With r2SCAN, we obtain for B2 VFe ((001) plane strained biaxially by -3%) (remark: doubtful; without LO-TO splitting) a maximum zone-center phonon frequency (no LO-TO splitting) of 229 cm⁻¹.
With r2SCAN, we obtain for AlIn2Ir3 in P4/mmm ((001) plane strained biaxially by +3.6%) (remark: without LO-TO splitting) a maximum zone-center phonon frequency (no LO-TO splitting) of 346 cm⁻¹.
Calculations on AuNiRu4 in P4/mmm with PBEsol (remark: without LO-TO splitting) yield a maximum zone-center phonon frequency (no LO-TO splitting) of 257 cm⁻¹.
Calculations on AgP3O6 in P2/m with HSE06 (remark: without LO-TO splitting) yield a maximum zone-center phonon frequency (no LO-TO splitting) of 926 cm⁻¹.
Calculations on beta-CuCNS in P6_3mc (sheared by +3.6% between the [0001] and [1-100] axes) with PBEsol (remark: without LO-TO splitting) yield a maximum zone-center phonon frequency (no LO-TO splitting) of 2166 cm⁻¹. In the lab, unstrained CuCNS (3-layer polytype, R3m) shows a highest zone-centre phonon of 2173 cm⁻¹ (powder, Raman).
With rVV10, we obtain for indium monoselenide in C2/m ((100) plane strained biaxially by +1.5%) (remark: doubtful: it relaxed to a cell whose proportions differ from the given one's by over 8%; without LO-TO splitting) a maximum zone-center phonon frequency (no LO-TO splitting) of 201 cm⁻¹. In experiments on unstrained InSe (gamma (layered), R3m), the highest zone-centre phonon is 227 cm⁻¹ (Raman).
Calculations on CsCl-type MnNi (+4.5% [111] uniaxial strain) with MACE-MPA-0 (machine-learned potential) (remark: without LO-TO splitting) yield a maximum zone-center phonon frequency (no LO-TO splitting) of 228 cm⁻¹.
Calculations on Pb2GeTe2F2 in P-4m2 with r2SCAN (remark: without LO-TO splitting) yield a maximum zone-center phonon frequency (no LO-TO splitting) of 230 cm⁻¹.